Simulation summary

According to WC, Cu2NiO4Sn [P2/m] has a largest spin moment on one atom of 1.530 μB.

According to MVS, GeMnNa2O4 [Pc] has a largest spin moment on one atom of 4.478 μB.

According to TASK, Br6FeZr [C2/m] has a largest spin moment on one atom of 3.721 μB.

According to vdW-DF-cx, CeIn5Ir [P4/mmm] has a largest spin moment on one atom of 0.608 μB.

According to HSE06, a (1 1 0)-oriented surface of Mg2MnS6Sc2 [C2/m] (film thickness 10.4 Å) has a largest spin moment on one atom of 4.508 μB.

At the MS-PBEl level, K2NiF4-type F4NiRb2 shows a largest spin moment on one atom of 1.709 μB.

At the HSE06 level, a 2D form of Te4VZr shows a largest spin moment on one atom of 1.943 μB.

According to r2SCAN, Sr3VSi2O8 [P-3m1] has a largest spin moment on one atom of 2.353 μB.

At the SOGGA level, F4NaV [P2_1/c] shows a largest spin moment on one atom of 1.865 μB.

At the r2SCAN+rVV10 level, Rb3FeO3 [C2/m] shows a largest spin moment on one atom of 3.660 μB.

At the HSE03 level, the (11-20) surface of Mn2SnF6 [P-31m] (5.5 Å film) shows a largest spin moment on one atom of 4.327 μB.

At the HISS level, a 2D form of CuFeO [P4/nmm] (1L) (remark: not the ground state; doubtful: the cells may be in different spin or electronic states, so their differences needn't come from the stated change) shows a largest spin moment on one atom of 3.760 μB.

At the HSEsol level, a S-for-As substitution in AsBiK4Na2 [P-6m2] (1 of 4 replaced) shows a largest spin moment on one atom of 0.011 μB.

According to mTASK, LiNbO3-type nickel titanium trioxide (remark: not the ground state) has a largest spin moment on one atom of 1.715 μB. As measured, NiTiO3 (ilmenite, R-3) has an ordered moment of 2.25 μB (for Ni).

According to GAM, a Se-for-Sb substitution in BaMg2Sb2 [C2/c] (1 of 16 replaced) has a largest spin moment on one atom of 0.018 μB.

At the PBEsol level, a (1 1 0)-oriented surface of CoFe2MnPt2 [P4mm] (film thickness 5.6 Å) (remark: doubtful) shows a largest spin moment on one atom of 3.475 μB.

At the PBEsol level, a neutral H interstitial in double perovskite dicesium sodium yttrium hexachloride (30 atoms per supercell) (remark: doubtful) shows a largest spin moment on one atom of 0.778 μB.

At the r2SCAN level, GaMn8Zr3 [P3m1] (remark: doubtful: the cells may be in different spin or electronic states, so their differences needn't come from the stated change) shows a largest spin moment on one atom of 2.288 μB.

According to r2SCAN, a (10-10)-oriented surface of GdLa2O3 [P-3m1] (film thickness 12.2 Å) (remark: doubtful: the result may have an error that comes from the set-up or the analysis) has a largest spin moment on one atom of 6.956 μB.

At the HSEsol level, a Sn-for-In substitution in ordered InP0.25As0.25Sb0.5 [I-42m] (1 of 16 replaced) shows a largest spin moment on one atom of 0.066 μB.

At the r2SCAN level, a (0 0 1)-oriented surface of Gd2O5Zr [Cmcm] (film thickness 10.9 Å) shows a largest spin moment on one atom of 6.750 μB.

According to PBEsol+SOC, a neutral C vacancy in HgC4N2H4Br2 [C2/m] (26-atom cell) has a largest spin moment on one atom of 0.616 μB and a largest orbital moment on one atom, in size of 0.013 μB.

At the PBEsol level, CaCoC2O6 [R-3] shows a largest spin moment on one atom of 2.558 μB.

According to CAM-B3LYP, MgMnSeTe [Pmm2] has a largest spin moment on one atom of 4.478 μB.

According to LDA+U, α-nickel(II) molybdate has a largest spin moment on one atom of 1.670 μB. Experimentally, NiMoO4 (C2/m) has an ordered moment of 1.62 μB (for Ni, 1.5 K, neutron powder diffraction).

According to HISS, In substituting for Ge (next to 1 Ge and 3 P) in Ge3AsP2 [C2/m] (1 in 18) has a largest spin moment on one atom of 0.082 μB.

According to HISS, CoMnO4 [Imma] has a largest spin moment on one atom of 2.830 μB.

According to vdW-DF2, LiRuBi2O6 [P21/c] (remark: not the ground state; doubtful: the moment doesn't fit the electron count, so bands are partly filled on this k-mesh) has a largest spin moment on one atom of 1.683 μB.

According to LDA, Cl6InNiRb [P312] has a largest spin moment on one atom of 1.412 μB.

According to PBEsol, a (1 0 0)-oriented surface of Cl6Cs2CuMn [I4/mmm] (film thickness 3.6 Å) has a largest spin moment on one atom of 3.532 μB.

According to r2SCAN, F6KLiRh [P312] has a largest spin moment on one atom of 0.657 μB.

At the HISS level, a (001) thin film of HfO8Ti2V (~10 Å thick, indexed on the ordered crystal's axes) shows a largest spin moment on one atom of 0.851 μB.